DFT results

compound; symmetry; method; result; measured
CoFe; Cmmm; PBE; volume 11.5 Å³ per atom; CoFe (Pm-3m): volume = 11.66 Å³/atom (diffraction)
W3Mo5; Cmm2; r2SCAN; longest distance from W to its first shell of neighbours 2.746 Å; -